Calculations on AuCu3-type YSn3 (space group Pm-3m, #221) with WC (remark: without LO-TO splitting) yield a maximum zone-center phonon frequency (no LO-TO splitting) of 150 cm⁻¹.
Calculations on orthorhombic LaLu2NbO7 (space group Cmcm, #63) with MACE-MPA-0 (machine-learned potential) (remark: without LO-TO splitting) yield a maximum zone-center phonon frequency (no LO-TO splitting) of 857 cm⁻¹.
Calculations on monoclinic CuScW2O8 (space group P2, #3) with SevenNet-0 (machine-learned potential) (remark: without LO-TO splitting) yield a maximum zone-center phonon frequency (no LO-TO splitting) of 794 cm⁻¹.
With SevenNet-l3i5 (machine-learned potential), we obtain for CdZnSe2 (space group R3m) (+3% biaxial strain in the (0001) plane) (remark: without LO-TO splitting) a maximum zone-center phonon frequency (no LO-TO splitting) of 193 cm⁻¹.
With GGA-PBEsol, we obtain for rhombohedral Li2Mg2CO (space group R3m, #160) (remark: without LO-TO splitting) a maximum zone-center phonon frequency (no LO-TO splitting) of 616 cm⁻¹.
Calculations on monoclinic ordered NaTa0.5Nb0.5O3 (space group Pm, #6) with MACE-MPA-0 (machine-learned potential) (remark: doubtful; without LO-TO splitting) yield a maximum zone-center phonon frequency (no LO-TO splitting) of 881 cm⁻¹.
With GGA-PBEsol, we obtain for monoclinic ordered Hf0.5Zr0.5O2 (space group Pc, #7) (remark: without LO-TO splitting) a maximum zone-center phonon frequency (no LO-TO splitting) of 725 cm⁻¹.
Calculations on Fe4SbAs (space group P4mm) with PET-OMat-S (machine-learned potential) (remark: without LO-TO splitting) yield a maximum zone-center phonon frequency (no LO-TO splitting) of 252 cm⁻¹.
With GGA-PBEsol, we obtain for tetragonal ordered Ge0.25Si0.75 (space group P-4m2, #115) ((100) plane strained biaxially by +3.6%) (remark: without LO-TO splitting) a maximum zone-center phonon frequency (no LO-TO splitting) of 468 cm⁻¹. As measured, Ge0.25Si0.75 (diamond-type random alloy, Fd-3m) has a highest zone-centre phonon of 502 cm⁻¹ (film, 300 K, Raman scattering).
Calculations on Ga3AlP3Sb (space group Pmm2) with GFN1-xTB (tight binding) (remark: without LO-TO splitting) yield a maximum zone-center phonon frequency (no LO-TO splitting) of 401 cm⁻¹.
Calculations on tetragonal CoPtCuNi (space group P4mm, #99) with EAM (force field) (remark: without LO-TO splitting) yield a maximum zone-center phonon frequency (no LO-TO splitting) of 282 cm⁻¹.
Calculations on hexagonal Cu4As2Se (space group P-6m2, #187) with MACE-MPA-0 (machine-learned potential) (remark: without LO-TO splitting) yield a maximum zone-center phonon frequency (no LO-TO splitting) of 290 cm⁻¹.
Calculations on Cu2AlGaS4 (space group I-4) (-1% biaxial strain in the (001) plane) with GGA-PBE (remark: without LO-TO splitting) yield a maximum zone-center phonon frequency (no LO-TO splitting) of 422 cm⁻¹.
With GGA-PBE, we obtain for orthorhombic titanium monosilicide (space group Cmmm, #65) (remark: without LO-TO splitting) a maximum zone-center phonon frequency (no LO-TO splitting) of 364 cm⁻¹.
With r²SCAN, we obtain for hexagonal hafnium diboride (ε_[0001] = +3%, uniaxial) (remark: without LO-TO splitting) a maximum zone-center phonon frequency (no LO-TO splitting) of 835 cm⁻¹.
With MACE-MPA-0 (machine-learned potential), we obtain for Mn3Co6Ga2Ge (space group P-3m1) (remark: without LO-TO splitting) a maximum zone-center phonon frequency (no LO-TO splitting) of 250 cm⁻¹.
Calculations on In2B2SbAs2P (space group Pmm2) with PET-OMat-S (machine-learned potential) (remark: without LO-TO splitting) yield a maximum zone-center phonon frequency (no LO-TO splitting) of 538 cm⁻¹.
Calculations on rhombohedral ordered In0.5Al0.5P0.5As0.5 (space group R3m, #160) ((0001) plane strained biaxially by +2%) with GGA-PBEsol (remark: without LO-TO splitting) yield a maximum zone-center phonon frequency (no LO-TO splitting) of 354 cm⁻¹.
With DFT-LDA, we obtain for hexagonal-diamond Ge (space group P63/mmc) (-2.4% biaxial strain in the (0001) plane) (remark: without LO-TO splitting) a maximum zone-center phonon frequency (no LO-TO splitting) of 307 cm⁻¹. When unstrained Ge (4-layer polytype, P63/mmc) is measured, the highest zone-centre phonon is 299 cm⁻¹ (powder, Raman).
With MACE-MPA-0 (machine-learned potential), we obtain for Sn5Si7 (space group P3m1) (remark: without LO-TO splitting) a maximum zone-center phonon frequency (no LO-TO splitting) of 393 cm⁻¹.
Calculations on TiTaRu2 (space group P4/mmm) (at 2 GPa) with r²SCAN (remark: without LO-TO splitting) yield a maximum zone-center phonon frequency (no LO-TO splitting) of 275 cm⁻¹.
With SevenNet-l3i5 (machine-learned potential), we obtain for ZrHf3Si2Ge2 (space group Pm) (remark: without LO-TO splitting) a maximum zone-center phonon frequency (no LO-TO splitting) of 342 cm⁻¹.
With PET-MAD-S 1.6+D3(BJ) (machine-learned potential), we obtain for trigonal ordered InSe0.5S0.5 (space group P-3m1, #164) (remark: without LO-TO splitting) a maximum zone-center phonon frequency (no LO-TO splitting) of 289 cm⁻¹.
With MACE-MPA-0 (machine-learned potential), we obtain for rhombohedral TlAuP2 (space group R3m, #160) (remark: without LO-TO splitting) a maximum zone-center phonon frequency (no LO-TO splitting) of 224 cm⁻¹.